C12H6F2N2O2 (P-1): theory against experiment

Volume. Experiment gives 10.90 Å³/atom (293 K, diffraction). Calculations give 10.06 Å³/atom with r2SCAN+rVV10.